| crystal | space group | case | theory | remark | ionisation energy [eV] | experimental value |
|---|---|---|---|---|---|---|
| monoclinic Ga₅P₂As₂Sb(010) slab | #8 | 6.0 Å film | LDA | - | 5.1 | - |
| hexagonal InGaSe₂ | #186 | two-dimensional crystal, 1 layer | optB88-vdW | doubtful | 6.1 | - |
| rhombohedral Ga₂Al₃As₄Sb(11-20) slab | #160 | 8.2 Å film | PBE+D3 | - | 4.9 | - |
| rhombohedral ZrSiC₂(11-20) slab | #160 | 6.6 Å film | r²SCAN | - | 3.6 | - |
| zinc-blende InP | F-43m | (110) surface, 12.6 Å film | HSE06@PBE | - | 5.6 | ionisation energy = 5.85 eV ((110) face, photoemission) |
| GeO | P4/nmm | sheet, 2 layers | rev-vdW-DF2 | - | 5.2 | - |
| rhombohedral molybdenum disulfide | - | two-dimensional crystal, 1 layer | LDA | - | 6.0 | MoS2 (2H monolayer, P63/mmc): ionisation energy = 6.02 eV (monolayer, UPS) |
| MgZnSe2 | - | (11-20) film, about 8 Å thick ({110} on the underlying cubic axes), with Te for the outermost Se | PBE | - | 5.8 | - |
| monoclinic CoNbO₄(100) slab | #12 | 5.8 Å film | BLYP | - | 6.7 | - |
| PtSSe | P3m1 | sheet, 3 layers | rev-vdW-DF2 | doubtful | 4.6 | - |
| In2SeS | P3m1 | sheet, 4 layers | revPBE+D3(BJ) | doubtful | 5.2 | - |
| trigonal GaAl₅N₆(10-10) slab | #157 | 9.4 Å film | WC | - | 5.9 | - |